When InCuGa2O4 in P-6m2 (+2.25% [0001]/[11-20] shear strain) is calculated with PBE+U, the E_strain is 0.506 meV/atom and the stress in shear is 0.565 GPa.
When h-BN in P63/mmc (+1.2% uniaxial strain along [1-100]) is calculated with rev-vdW-DF2, the unit-cell edge length a is 2.531 Å, the lattice parameter c is 6.552 Å, the D_calc is 2.284 g cm⁻³, the nearest-neighbor distance averaged over all atoms is 1.453 Å, the minimum first-shell distance around B is 1.453 Å and the longest B–neighbour distance in the first coordination sphere is 1.463 Å. In the lab, unstrained BN (hexagonal, P63/mmc) shows a = 2.5, c = 6.66 Å (298 K) and a density of 2.27 g/cm³ (ceramic, sintered).
We ran PET-OMat-S (machine-learned potential) on Hf2Ti5IrSi8 in Pm and found that its volume is 15.3 Å³ per atom.
When ordered InAs0.75Sb0.25 in Cm is calculated with MACE-MPA-0 (machine-learned potential), the formation energy is -0.21 eV per atom.
We ran GGA-PBE on Ca3Mn3SiGe2 in P63/mmc and found that its formation energy is -0.16 eV per atom.
When CdGe2CuO4 in Pmm2 (at 6 GPa) is calculated with PBE+D3(BJ), the calculated electronic band gap is 0.00 eV.
When WSeTe in P-6m2 (-0.5% (0001) biaxial strain) is calculated with HSE06@PBE (remark: doubtful: the step to a band edge, which was taken from another method's bands, may not hold here), the calculated electronic band gap is 1.20 eV.
When β-tetraphosphorus pentasulfide is calculated with r2SCAN+D3(BJ), the unit-cell edge length a is 6.360 Å, the b-axis length is 10.85 Å, the lattice parameter c is 6.597 Å, the D_calc is 2.305 g cm⁻³, the nearest-neighbor distance averaged over all atoms is 2.107 Å and the β (conventional cell) is 115.9 degrees. Experimentally, it has a density of 2.26 g/cm³ (β, single crystal, X-ray density, X-ray diffraction).
When SrPbHf2O6 in Pmm2 is calculated with revTPSS, the calculated electronic band gap is 3.51 eV.
When ordered Ge0.125Si0.875 in P-43m (-1.5% (001) biaxial strain) is calculated with GGA-PBE, the calculated minimum vertical band gap is 0.274 eV.
We ran HSE03 on ordered Hg0.5Zn0.5Te in P3m1 (remark: doubtful: differences from other cells or methods may come from unequal k-meshes, smearings or other settings) and found that its calculated minimum vertical band gap is 0.668 eV.
We ran RPBE on Pb4SnSe5 in I4/mmm (-1% (001) biaxial strain) and found that its calculated minimum vertical band gap is 0.363 eV.
When AgMo7 in Im-3m is calculated with EAM (force field), the bulk modulus B_0 is 216 GPa.
When Ga3AlN4 in Cm is calculated with r²SCAN, the average distance from the Ga site to its 4 nearest neighbors is 1.948 Å.
We ran GGA-PBE on ordered Rb0.6Na0.4Br in I4/mmm (+4.5% (001) biaxial strain) and found that its average electron effective mass is 0.40 m₀.
We ran GGA-PBE on a nanosheet of SnGeSb4Te8 (in-plane uniaxial ε = +1.6%, ⊥ shortest lattice translation) and found that its in-plane strain perpendicular to the loading direction is -0.405 %.
We ran PBE+D3(BJ) on NbMo3S8 in Imm2 (-2.4% strain applied along the [100] axis) (remark: doubtful) and found that its electronic density of states near the Fermi level (within about 0.4 eV) is 0.245 states/eV per atom.
We ran PET-OMat-S (machine-learned potential) on Pt3RuSiGe3 in Pm and found that its isotropic shear modulus μ (Hill approximation) is 59.79 GPa and its aggregate Young's modulus Y (VRH) is 159.4 GPa.
We ran GGA-PBE on Sn2CdHgTe4 in Cm (remark: doubtful: it includes the strain energy of another functional's geometry) and found that its formation energy is -0.20 eV per atom.
When a sheet of BiSbTe3 is calculated with PET-MAD-S 1.6 (machine-learned potential), the formation energy is -0.20 eV per atom.
We ran r²SCAN on 2H-zinc(II) selenide (remark: doubtful: it includes the strain energy of another functional's geometry) and found that its energy relative to zinc blende is 4.17 meV/atom.
When bcc Fe in Im-3m is calculated with LDA, the net magnetic moment μ is 2.20 μ_B/atom. When it is measured, the saturation moment per atom is 2.2 μB (bcc, 0 K).
When Zr6Mn7Ga8Ge8 in I4/mmm is calculated with GGA-PBE, the net magnetic moment μ is 0.02 μ_B/atom.
When mercury indium sulfide in P-42m is calculated with GGA-PBE, the bulk modulus B_0 is 31 GPa.
We ran MACE-MPA-0 (machine-learned potential) on ScAl2GaO6 in R3 and found that its isotropic shear modulus μ (Hill approximation) is 98.55 GPa, its aggregate Young's modulus Y (VRH) is 254.0 GPa, its stiffness matrix element C11 is 364.7 GPa, its stiffness matrix element C12 is 156.6 GPa, its stiffness matrix element C13 is 112.6 GPa and its stiffness matrix element C33 is 319.9 GPa.
When alpha-C2S in P-3m1 is calculated with LDA (remark: doubtful: it includes the strain energy of another functional's geometry), the relative energy E_rel (reference: Pnma structure) is 133.2 meV/atom.
We ran PET-OMat-S+D3(BJ) (machine-learned potential) on In2Ga2Se3Te in P3m1 (+1% biaxial strain in the (0001) plane) and found that its volume is 28.7 Å³ per atom.
We ran GGA-PBE on brookite (titania) (+3% biaxial (100) strain at constant perpendicular cell length) (remark: without LO-TO splitting) and found that its highest phonon wavenumber at q = 0 (without LO–TO splitting) is 769 cm-1. As measured, unstrained TiO2 (rutile, P42/mnm) has a highest zone-centre phonon of 826 cm⁻¹ (Raman).
When CeNiSn in Pnma (optimized starting from the Pna2_1 phase) is calculated with LAK (remark: doubtful: it includes the strain energy of another functional's geometry), the relative energy E_rel (reference: P63/mmc structure) is -32.63 meV/atom.
When HfTi3Si2Ge2 in Pm (-1.5% (001) biaxial strain) is calculated with PET-OMAD-S (machine-learned potential), the volume is 15.4 Å³ per atom.
We ran GGA-PBEsol on VMoN2 in R-3m and found that its formation energy is -0.74 eV per atom.
We ran PET-OMat-S (machine-learned potential) on SnSi5C4Ge2 in P3m1 (remark: without LO-TO splitting) and found that its highest phonon wavenumber at q = 0 (without LO–TO splitting) is 798 cm-1.